Simulation summary

At the rigid-ion Morse (force field) level, Mg₂Zn₃O₅ (No. 160) shows a min. optical phonon freq. at Γ (imag. as negative) of 54.05 cm⁻¹.
At the DFT (LDA) level, NbMo₂CN₂ (No. 187) ((112̄0) biaxial strain, ε = +0.5%) shows a calculated band gap of 0.00 eV.
According to HSE06@PBE, LiBS₂ (No. 156) (+1% [0001] uniaxial strain) has a calculated band gap of 1.69 eV.
According to DFT-r2SCAN, Sr₂FeF₆ (No. 64) has a highest spin magnetic moment among all atomic sites of 3.720 μB.
At the DFT-PBE level, HfSnO4 (R-3m) shows a volume per atom of 11.1 Å^3/atom.
At the PET-MAD-S 1.6 (machine-learned potential) level, AgCuCoSn (No. 25) shows a volume per atom of 15.0 Å^3/atom.
According to MACE-MPA-0 (machine-learned potential), ReMoO₅ (No. 9) ((100) biaxial strain, ε = +2%) has a volume per atom of 12.5 Å^3/atom.
At the SevenNet-0 (machine-learned potential) level, WMoN2 (P3m1) (+2% biaxial strain in the (0001) plane, other dimensions held) shows an E_strain of 18.89 meV per atom and an average in-plane stress (σxx + σyy)/2 (tensile > 0) of 13.89 GPa.
At the DFT-HSE06 level, a two-dimensional (2D) nanosheet of CaO shows a calculated band gap of 3.58 eV.
According to DFT-PBE, face-centered cubic Pb has a density of electronic states g(E) within roughly 0.2 eV on either side of the Fermi level of 0.517 states/eV per atom, an avg. Fermi velocity vF of 13.67 10⁵ m/s, an arithmetic mean of the Voigt and Reuss shear moduli of 11.61 GPa, an aggregate Young's modulus Y (VRH) of 31.77 GPa, an elastic stiffness c11 of 48.91 GPa and an elastic stiffness c12 of 35.97 GPa. When Pb (Fm-3m) is measured, the shear modulus is 5.59 GPa (fcc), the Young's modulus is 15.7 GPa (fcc), the C11 is 49.66 GPa (fcc, single crystal, 296 K, adiabatic) and the C12 is 40.3 GPa (single crystal, 298 K).
According to rSCAN, Ca₃PbS (No. 221) (at p = 1 GPa) has a volume per atom of 29.6 Å^3/atom.
At the PBE+D2 level, MnCoOS (Cm) (+2% uniaxial strain along [010], other dimensions held) shows a highest spin magnetic moment among all atomic sites of 3.651 μB.
At the MACE-MPA-0 (machine-learned potential) level, GaAs ((001) biaxial strain, ε = -3%) shows an E_strain of 12.27 meV per atom and an average in-plane stress (σxx + σyy)/2 (tensile > 0) of -2.829 GPa.
At the DFT-PBE level, Ga5P2Bi3 (Imm2) (-1.5% biaxial strain in the (100) plane) shows a volume per atom of 27.2 Å^3/atom.
At the DFT-PBEsol level, CoB (Pnma) shows a volume per atom of 7.5 Å^3/atom. In experiments on it, the volume is 7.86 Å³/atom (diffraction).
According to AM05, CdSnO₂ (No. 99) has a calculated band gap of 0.41 eV.
At the SCC-DFTB (tight binding) level, Ag (No. 166) (at p = 4 GPa) shows a density of electronic states g(E) within roughly 0.2 eV on either side of the Fermi level of 0.341 states/eV per atom and an avg. Fermi velocity vF of 11.05 10⁵ m/s.
At the DFT-PBEsol level, Na3LiS4 (P-3m1) shows an E_f of -0.84 eV/atom.
At the PBEsol0 level, TiSiC₂ (No. 156) ((0001) biaxial strain, ε = +3%) shows a calculated lowest direct band-gap energy E_dir of 2.311 eV.
At the DFT-PBEsol level, 2H-SiGe shows a conduction-band effective mass of 0.27 m0.
According to DFT-PBE, Rb₂PbO₃ (No. 63) has a calculated lowest direct band-gap energy E_dir of 1.386 eV.
According to SevenNet-l3i5 (machine-learned potential), ScIn2AlO6 (R3) has an elastic stiffness c44 of 70.94 GPa, a Poisson's ratio (Voigt–Reuss–Hill average) of 0.315, a polycrystalline longitudinal sound velocity of 6.867 km/s, a shear sound speed (polycrystalline) of 3.572 km/s and a Debye temperature from elastic constants of 524.6 K.
At the PET-OMAD-S (machine-learned potential) level, RbW₂O₆ (No. 227) ((001) biaxial strain, ε = +0.8%) shows an E_strain of 1.478 meV per atom and an average in-plane stress (σxx + σyy)/2 (tensile > 0) of 1.889 GPa.
According to SevenNet-l3i5+D3(BJ) (machine-learned potential), quartz (SiO₂) (No. 154) (-2.4% [0001] uniaxial strain) has a volume per atom of 12.4 Å^3/atom. As measured, unstrained SiO2 (P3121) has a volume of 12.58 Å³/atom (diffraction).